[DD-PBE0] BiInO₆SbSc (R3, no. 146): calculated direct band gap = 4.812 eV
[TASK] chalcopyrite BCuSe₂ (I-42d, no. 122), -4.5% uniaxial strain parallel to [001]: calculated direct band gap = 1.826 eV
[WC] AlBa₂NbO₆ (Fm-3m, no. 225), +3% uniaxial strain parallel to [111]: calculated direct band gap = 2.925 eV
[HSE06] B₂Ga₂P₃Sb (R3m, no. 160): calculated direct band gap = 1.281 eV, hole effective mass (harmonic mean over directions) = 0.243 m0
[GW (G0W0@r2SCAN)] Ba₃NiO₄ (I4/mmm, no. 139), at the lattice parameters of Ba₃PtO₄: calculated direct band gap = 2.737 eV
[SCAN] α-SnS (Pnma) (remark: doubtful: the result may owe much to the strain of another method's geometry): calculated direct band gap = 1.440 eV; vs expt.: smallest direct gap = 1.28 eV (orthorhombic puckered-layer (Pmcn), 300 K, polarized reflection/transmission)
[evGW0@r2SCAN] ordered Mg₀.₅Hg₀.₅BeTe₂ (P3m1, no. 156): calculated direct band gap = 1.876 eV
[optPBE-vdW] GaInO₄Zn (R3m, no. 160), +2% (0001) biaxial strain: calculated direct band gap = 1.097 eV; vs expt.: unstrained GaInO4Zn (R-3m): band gap = 3.5 eV (single crystal)